First-principles data

With PBEsol+U, we obtain for the (0 0 1) surface plane of CuBiO3 in #14 (8.4 Å film) a computed smallest valence-to-conduction band gap at the same k-point of 0.716 eV.
With r2SCAN meta-GGA, we obtain for the (1 1 1) surface plane of cubic magnesium germanide (3.7 Å film) a computed smallest valence-to-conduction band gap at the same k-point of 1.050 eV. Measurements on bulk Mg2Ge (fluorite, Fm-3m) find a smallest direct gap of 1.6 eV (Γ15 to Γ1 transition, from optical spectra).
With r2SCAN meta-GGA, we obtain for the (0 1 0) surface plane of tellurium dioxide in #46 (13.1 Å film) a computed smallest valence-to-conduction band gap at the same k-point of 2.980 eV. Measurements on bulk TeO2 (alpha-TeO2 (paratellurite), P41212) find a smallest direct gap of 3.79 eV (powder, diffuse reflectance spectroscopy).
Calculations on K3In2Br5 in #139 with HSEsol yield a computed smallest valence-to-conduction band gap at the same k-point of 2.428 eV and a hole effective mass mh* harmonically averaged over directions of 0.443 m_e.
Calculations on zinc selenide in #59 with HSE06 hybrid DFT yield a computed smallest valence-to-conduction band gap at the same k-point of 2.425 eV. Measurements on ZnSe (F-43m) find a band gap of 2.6 eV (0 K).
With HSE06 hybrid DFT, we obtain for the (1 1 0) surface plane of Pb3SnSe4 in #123 (9.1 Å film) a computed smallest valence-to-conduction band gap at the same k-point of 0.873 eV.
Calculations on the (11-20) surface plane of InGa2B2Sb5 in #160 (4.1 Å film) with HSE06 hybrid DFT yield a computed smallest valence-to-conduction band gap at the same k-point of 1.745 eV.
With HISS, we obtain for InSb3STe5 in #8 a computed smallest valence-to-conduction band gap at the same k-point of 0.876 eV.